1. RbLiSe (P4/nmm, #129): DFT (LDA) atomic volume 24 Å3/atom
2. ZrGa₂Al (Fm3̄m, #225): AM05 atomic volume 18 Å3/atom
3. L12 Pt₃Sn: DFT-r2SCAN atomic volume 16 Å3/atom [expt.: volume 16.00 Å³/atom (diffraction)]
4. InGaO₃ II: PET-MAD-S 1.6+D3(BJ) (machine-learned potential) atomic volume 11 Å3/atom [expt.: volume 11.42 Å³/atom (diffraction)]
5. AlVC₂ (R3̄m, #166): DFT-PBEsol atomic volume 9 Å3/atom
6. face-centered cubic Pd, -3% (001) biaxial strain: PET-OMat-S (machine-learned potential) atomic volume 15 Å3/atom [expt.: unstrained Pd (Fm-3m): volume 14.71 Å³/atom (diffraction)]
7. AgNiSn₂ (P3̄m1, #164): DFT-PBE atomic volume 20 Å3/atom
8. Zr3CN2 (I4/mmm): PET-OMat-S (machine-learned potential) atomic volume 12 Å3/atom
9. BaSi (Cmcm, #63): DFT-PBEsol atomic volume 30 Å3/atom [expt.: volume 30.97 Å³/atom (diffraction)]
10. D022 HfAl₃ (I4/mmm, #139): vdW-DF-C09 atomic volume 17 Å3/atom
11. CdZn₂Se₂Te (P3m1, #156): DFT-PBEsol atomic volume 26 Å3/atom
12. Mg₃PbSe₄ (P4̄3m, #215): PET-OMat-S+D3(BJ) (machine-learned potential) atomic volume 29 Å3/atom
13. bct In, +2% [100] uniaxial strain: DFT-PBE atomic volume 28 Å3/atom [expt.: unstrained In (I4/mmm): volume 26.14 Å³/atom (diffraction)]
14. LiMgAs (F-43m), at 10 GPa: PET-OMat-S (machine-learned potential) atomic volume 17 Å3/atom
15. MoRhAl₂ (P4/mmm, #123): DFT-r2SCAN atomic volume 14 Å3/atom
16. NiAl₂ (P3̄m1, #164): DFT-r2SCAN atomic volume 13 Å3/atom